First-principles data

DFT (PBEsol) predicts that anti-La2O3-type Mg$_3$Sb$_2$ (biaxially strained by -1% in the (11$\bar{2}$0) plane) (remark: without LO-TO splitting) has a highest zone-center phonon frequency of 248 cm⁻¹. PET-OMat-S (machine-learned potential) predicts that NiPtFe$_3$ (space group P4mm) (+2.4% [001] uniaxial strain, lateral dimensions fixed) has an energy relative to the unstrained cell of 4.707 meV/atom and a uniaxial stress, positive in tension of 4.860 GPa. PET-OMAD-S (machine-learned potential) predicts that AlInYN$_3$ (space group I4mm) (at a pressure of 10 GPa) has a volume of 11 Å³ per atom. r2SCAN+rVV10 gives SnTe$_2$ (space group P6$_3$mc) a density of states within about 0.2 eV of the Fermi level of 0.425 states/eV per atom. PBE+D3(BJ) gives NbMo3S3Se2Te3 (space group Pm) (+2.25% uniaxial strain along [100]) a longest distance from Se to its first shell of neighbours of 2.563 Å and a mean transverse strain of -0.393 %. r2SCAN meta-GGA predicts that SnSiGe$_2$O$_8$ (space group P$\bar{1}$) has a hole mass (harmonic mean over directions) of 1.353 m_e. DFT (PBE) predicts that CrTi$_4$C$_5$ (space group R$\bar{3}$m) (biaxially strained by -1% in the (0001) plane) has a lattice constant a of 2.993 Å, a lattice constant c of 37.29 Å, a density of 5.226 g/cm³, a mean distance to the nearest neighbour of 2.117 Å, a shortest distance from Cr to its first shell of neighbours of 2.065 Å and a longest distance from Cr to its first shell of neighbours of 2.065 Å. PBE+D3(BJ) gives InSbSe4 (space group Cmmm) a density of states within about 0.2 eV of the Fermi level of 0.529 states/eV per atom. DFT-LDA gives Au2Bi (space group Fd-3m) (at 1 GPa) a density of states within about 0.2 eV of the Fermi level of 0.226 states/eV per atom. HSE06@PBE gives Al$_2$HgBa$_2$O$_6$ (space group R$\bar{3}$m) a calculated smallest direct gap of 2.531 eV. DFT-LDA predicts that tetragonal HfNbSn2O8 (space group P-4m2) (remark: doubtful: it includes the strain energy of another functional's geometry) has a formation energy of -2.6 eV per atom. r2SCAN+rVV10 gives TiV$_3$S$_4$Se$_4$ (space group P$\bar{6}$m2) a net magnetic moment of 0.2 μB per atom. vdW-DF2 gives Mo$_2$WS$_6$ (space group Cm) (biaxially strained by +3% in the (001) plane) (remark: doubtful) a mean electron effective mass of 0.59 electron masses. MACE-MPA-0 (machine-learned potential) predicts that SnSiSe4 (space group C2) has a volume of 33 Å³ per atom. DFT (PBEsol) gives VLiCs$_2$O$_4$ (space group Cmc2$_1$) ((001) biaxial strain, ε$_∥$ = +2%, ε$_⊥$ = 0) a mean distance to the nearest neighbour of 2.087 Å, a shortest distance from Li to its first shell of neighbours of 1.927 Å and a longest distance from Li to its first shell of neighbours of 2.077 Å. r2SCAN meta-GGA gives GaP (space group R$\bar{3}$m) a calculated smallest direct gap of 1.585 eV. Experiment gives GaP (F-43m) a smallest direct gap of 2.9 eV (0 K). PBE+D3(BJ) gives WMoS4 (space group P-6m2) a static dielectric constant of 12. HSE06@PBE gives PbSiCS (space group R3m) (at a pressure of 2 GPa) a calculated smallest direct gap of 1.339 eV. optB88-vdW predicts that tetragonal WSi$_2$ (space group I4/mmm) (uniaxial [100] strain of -2.25%) has a density of states within about 0.2 eV of the Fermi level of 0.111 states/eV per atom, an energy relative to the unstrained cell of 8.340 meV/atom and a uniaxial stress, positive in tension of -8.716 GPa. DFT (PBEsol) gives TiNbGe2Si2 (space group C2) (+0.75% shear strain between [010] and [100]) a calculated band gap of 0.0 eV. LDA (VWN) gives TaTiB$_2$ (space group R$\bar{3}$m) (constrained to the TiTaC$_2$ lattice) a density of states within about 0.2 eV of the Fermi level of 0.322 states/eV per atom and a mean Fermi velocity of 7.231 10⁵ m/s. rSCAN gives Fe5CoNi2B8 (space group Pm) (+2% uniaxial strain along [100]) (remark: doubtful) a volume of 8 Å³ per atom. PET-MAD-S 1.6 (machine-learned potential) predicts that LaLiSb$_2$ (space group P4/nmm) (biaxially strained by -2.25% in the (001) plane) has a volume of 26 Å³ per atom. DFT (PBE) gives Ti2NbRu4Al (space group R-3m) (+1.6% biaxial strain in the (11-20) plane) a lattice constant c of 21.78 Å, a density of 8.582 g/cm³, a mean distance to the nearest neighbour of 2.644 Å, a shortest distance from Nb to its first shell of neighbours of 2.662 Å, a longest distance from Nb to its first shell of neighbours of 2.709 Å and a strain normal to the (11-20) plane of -1.318 %. AM05 predicts that cubic ZrO2 (space group Fm-3m) has a mean electron effective mass of 0.76 electron masses. DFT-LDA gives rock salt GeC (biaxially strained by -1.5% in the (001) plane) (remark: without LO-TO splitting) a highest zone-center phonon frequency of 286 cm⁻¹. DFT-LDA gives a 2D sheet of ordered InTe$_{0.5}$Se$_{0.5}$ (in-plane ε$_{xx}$ = ε$_{yy}$ = +2%) a hole mass (harmonic mean over directions) of 0.662 m_e, an energy relative to the unstrained cell of 4.590 meV/atom and a mean in-plane stress, positive in tension of 0.625 N/m. DFT (PBEsol) predicts that B1 LiH ((001) biaxial strain, ε$_∥$ = +2%, ε$_⊥$ = 0) has a static dielectric constant of 15. When unstrained LiH (Fm-3m) is measured, the static permittivity is 12.9 (298 K, lithium-7 isotope). r2SCAN meta-GGA predicts that YSc3Al2N6 (space group C2) has a mean electron effective mass of 0.34 electron masses. TPSS gives TlScS$_2$ (space group P6$_3$/mmc) (biaxially strained by +1.2% in the (10$\bar{1}$0) plane) a calculated band gap of 0.9 eV. Experiment gives unstrained TlScS2 (P63/mmc) a band gap of 1.51 eV (optical). r2SCAN meta-GGA gives InLiO (space group C2/m) (at 2 GPa) a calculated band gap of 0.0 eV. PET-OMAD-S (machine-learned potential) gives ordered Si$_{0.5}$Ge$_{0.5}$O$_2$ (space group Cmmm) (uniaxial [001] strain of -1.5%) an energy relative to the unstrained cell of 3.012 meV/atom and a uniaxial stress, positive in tension of -7.580 GPa.